First-principles data

According to r2SCAN meta-GGA, Zn2SSe (P-4m2) has a mean lattice thermal conductivity at 300 K of 17.05 W/(m K), a lattice thermal conductivity across the c axis at 300 K of 17.62 W/(m K) and a mean lattice thermal conductivity at 300 K with a single isotope of each element of 17.96 W/(m K).

According to PET-MAD-S 1.6+D3(BJ) (machine-learned potential), rhombohedral InAl₄N₅ (R-3m, #166) (at 8 GPa) has a mean lattice thermal conductivity at 300 K of 20.60 W/(m K), a lattice thermal conductivity across the c axis at 300 K of 23.47 W/(m K), a lattice thermal conductivity along the c axis at 300 K of 14.87 W/(m K) and a mean lattice thermal conductivity at 300 K with a single isotope of each element of 20.62 W/(m K).

At the PET-OMat-S (machine-learned potential) level, trigonal B₂AsP (P3m1, #156) (3 + 3 superlattice) shows a mean lattice thermal conductivity at 300 K of 249.6 W/(m K), a lattice thermal conductivity across the c axis at 300 K of 330.4 W/(m K), a lattice thermal conductivity along the c axis at 300 K of 87.94 W/(m K) and a mean lattice thermal conductivity at 300 K with a single isotope of each element of 268.1 W/(m K).

According to PET-OMAD-S (machine-learned potential), scheelite-type LuVO4 (I41/a) has a mean lattice thermal conductivity at 300 K of 1.772 W/(m K), a lattice thermal conductivity across the c axis at 300 K of 1.929 W/(m K), a lattice thermal conductivity along the c axis at 300 K of 1.459 W/(m K) and a mean lattice thermal conductivity at 300 K with a single isotope of each element of 1.773 W/(m K). When LuVO4 (zircon type, I41/amd) is measured, the thermal conductivity is 9.77 W/(m K) (along c).

At the DFT (PBEsol) level, tetragonal HZO (P-4m2, #115) (remark: doubtful: two programs disagree under PBEsol) shows a mean lattice thermal conductivity at 300 K of 4.114 W/(m K), a lattice thermal conductivity across the c axis at 300 K of 4.487 W/(m K), a lattice thermal conductivity along the c axis at 300 K of 3.370 W/(m K) and a mean lattice thermal conductivity at 300 K with a single isotope of each element of 4.120 W/(m K).

At the DFT (PBEsol) level, tetragonal AgMg₂GaSe₄ (I-42m, #121) (remark: doubtful) shows a mean lattice thermal conductivity at 300 K of 2.455 W/(m K), a lattice thermal conductivity across the c axis at 300 K of 2.511 W/(m K), a lattice thermal conductivity along the c axis at 300 K of 2.344 W/(m K) and a mean lattice thermal conductivity at 300 K with a single isotope of each element of 2.486 W/(m K).

At the PET-MAD-S 1.6 (machine-learned potential) level, spinel zinc gallate shows a mean lattice thermal conductivity at 300 K of 21.15 W/(m K) and a mean lattice thermal conductivity at 300 K with a single isotope of each element of 21.54 W/(m K). In the lab, it shows a thermal conductivity of 22.1 W/(m K) (single crystal, 295 K, laser flash diffusivity).

At the PET-MAD-S 1.6 (machine-learned potential) level, TiGeO4 (I-4m2) shows a mean lattice thermal conductivity at 300 K of 18.40 W/(m K), a lattice thermal conductivity across the c axis at 300 K of 20.39 W/(m K), a lattice thermal conductivity along the c axis at 300 K of 14.41 W/(m K) and a mean lattice thermal conductivity at 300 K with a single isotope of each element of 18.67 W/(m K).

At the PET-OMat-S (machine-learned potential) level, tetragonal beryllium oxide (P4₂/mnm, #136) (at 10 GPa) shows a mean lattice thermal conductivity at 300 K of 242.9 W/(m K), a lattice thermal conductivity across the c axis at 300 K of 193.9 W/(m K), a lattice thermal conductivity along the c axis at 300 K of 341.0 W/(m K) and a mean lattice thermal conductivity at 300 K with a single isotope of each element of 245.4 W/(m K). In the lab, BeO (P63mc) at ambient pressure shows a thermal conductivity of 270 W/(m K) (ceramic, 298 to 573 K) and a thermal conductivity of 2.2 W/(cm K) (ceramic, 99.5% BeO). In the lab, BeO (bromellite, P63mc) at ambient pressure shows a thermal conductivity of 370 W/(m K) (in the basal plane).

At the PET-MAD-S 1.6 (machine-learned potential) level, cubic Mg₃HgSe₄ (P-43m, #215) (+2.4% biaxial strain in the (111) plane) shows a mean lattice thermal conductivity at 300 K of 3.206 W/(m K), a lattice thermal conductivity across the c axis at 300 K of 3.219 W/(m K), a lattice thermal conductivity along the c axis at 300 K of 3.180 W/(m K) and a mean lattice thermal conductivity at 300 K with a single isotope of each element of 3.288 W/(m K).

At the PET-OMAD-S (machine-learned potential) level, tetragonal Al₅P₄Sb (I-4, #82) (-1.5% biaxial strain in the (001) plane) shows a mean lattice thermal conductivity at 300 K of 24.32 W/(m K), a lattice thermal conductivity across the c axis at 300 K of 24.75 W/(m K), a lattice thermal conductivity along the c axis at 300 K of 23.47 W/(m K) and a mean lattice thermal conductivity at 300 K with a single isotope of each element of 24.56 W/(m K).

According to PET-OMat-S (machine-learned potential), orthorhombic Mg₃SSe₂ (Immm, #71) has a mean lattice thermal conductivity at 300 K of 5.125 W/(m K) and a mean lattice thermal conductivity at 300 K with a single isotope of each element of 5.199 W/(m K).

According to PET-OMAD-S (machine-learned potential), zinc-blende SrO (F-43m) has a mean lattice thermal conductivity at 300 K of 21.63 W/(m K) and a mean lattice thermal conductivity at 300 K with a single isotope of each element of 21.76 W/(m K). Experiment gives SrO (cubic, Fm-3m) a thermal conductivity of 5 W/(m K) (293 K).

At the PET-OMat-S (machine-learned potential) level, tetragonal InAl₂P₃ (I-4m2, #119) (+3% uniaxial strain along [001]) shows a mean lattice thermal conductivity at 300 K of 28.98 W/(m K), a lattice thermal conductivity across the c axis at 300 K of 33.96 W/(m K) and a mean lattice thermal conductivity at 300 K with a single isotope of each element of 29.04 W/(m K).

According to PET-MAD-S 1.6+D3(BJ) (machine-learned potential), zincblende magnesium telluride has a mean lattice thermal conductivity at 300 K of 15.24 W/(m K) and a mean lattice thermal conductivity at 300 K with a single isotope of each element of 15.95 W/(m K).

According to DFT (PBEsol), AgTl3P2Se2 (P-4m2) (remark: doubtful) has a mean lattice thermal conductivity at 300 K of 2.689 W/(m K), a lattice thermal conductivity across the c axis at 300 K of 3.010 W/(m K) and a mean lattice thermal conductivity at 300 K with a single isotope of each element of 2.699 W/(m K).

At the r2SCAN meta-GGA level, Ga2Al2PBi3 (Amm2) (remark: doubtful: two programs disagree under PBEsol; metallic, and in good metals electrons carry most of the heat; the lattice part leaves out scattering by electrons, so may be too high) shows a mean lattice thermal conductivity at 300 K of 8.501 W/(m K) and a mean lattice thermal conductivity at 300 K with a single isotope of each element of 8.547 W/(m K).

At the PET-MAD-S 1.6+D3(BJ) (machine-learned potential) level, rhombohedral Ca₂SeTe (R3m, #160) shows a mean lattice thermal conductivity at 300 K of 2.822 W/(m K), a lattice thermal conductivity across the c axis at 300 K of 3.172 W/(m K), a lattice thermal conductivity along the c axis at 300 K of 2.123 W/(m K) and a mean lattice thermal conductivity at 300 K with a single isotope of each element of 2.873 W/(m K).

According to PET-OMat-S+D3(BJ) (machine-learned potential), Mg2Zn3O5 (I-4m2) (-2% biaxial strain in the (001) plane) has a mean lattice thermal conductivity at 300 K of 28.84 W/(m K), a lattice thermal conductivity across the c axis at 300 K of 34.10 W/(m K) and a mean lattice thermal conductivity at 300 K with a single isotope of each element of 31.01 W/(m K).

According to PET-OMat-S (machine-learned potential), chalcopyrite zinc silicon arsenide has a mean lattice thermal conductivity at 300 K of 17.25 W/(m K), a lattice thermal conductivity across the c axis at 300 K of 17.42 W/(m K), a lattice thermal conductivity along the c axis at 300 K of 16.91 W/(m K) and a mean lattice thermal conductivity at 300 K with a single isotope of each element of 17.89 W/(m K). As measured, ZnSiAs2 (I-42d) has a thermal conductivity of 14 W/(m K) (300 K), a thermal conductivity of 14 W/(m K) (298 K) and a thermal conductivity of 0.14 W/(cm K) (300 K).

At the PET-OMat-S (machine-learned potential) level, tetragonal silicon diselenide (I-42d, #122) shows a mean lattice thermal conductivity at 300 K of 4.896 W/(m K), a lattice thermal conductivity across the c axis at 300 K of 4.888 W/(m K), a lattice thermal conductivity along the c axis at 300 K of 4.912 W/(m K) and a mean lattice thermal conductivity at 300 K with a single isotope of each element of 5.081 W/(m K).

According to PET-MAD-S 1.6 (machine-learned potential), rhombohedral barium selenide (R3m, #160) has a mean lattice thermal conductivity at 300 K of 3.057 W/(m K), a lattice thermal conductivity across the c axis at 300 K of 3.034 W/(m K), a lattice thermal conductivity along the c axis at 300 K of 3.102 W/(m K) and a mean lattice thermal conductivity at 300 K with a single isotope of each element of 3.093 W/(m K).

At the PET-MAD-S 1.6+D3(BJ) (machine-learned potential) level, 3R-MoSe2 (R3m) (-2.4% uniaxial strain along [0001]) shows a mean lattice thermal conductivity at 300 K of 40.89 W/(m K), a lattice thermal conductivity across the c axis at 300 K of 59.62 W/(m K), a lattice thermal conductivity along the c axis at 300 K of 3.428 W/(m K) and a mean lattice thermal conductivity at 300 K with a single isotope of each element of 45.53 W/(m K). In experiments on unstrained MoSe2 (P63/mmc), the thermal conductivity is 2.5 W/(m K) (along c, 295 K, time-domain thermoreflectance) and the thermal conductivity is 35 W/(m K) (in the basal plane, 295 K, time-domain thermoreflectance).

At the PET-OMAD-S (machine-learned potential) level, LiO (P-62m) (+1% uniaxial strain along [1-100]) shows a mean lattice thermal conductivity at 300 K of 5.942 W/(m K), a lattice thermal conductivity across the c axis at 300 K of 4.827 W/(m K), a lattice thermal conductivity along the c axis at 300 K of 8.172 W/(m K) and a mean lattice thermal conductivity at 300 K with a single isotope of each element of 5.962 W/(m K).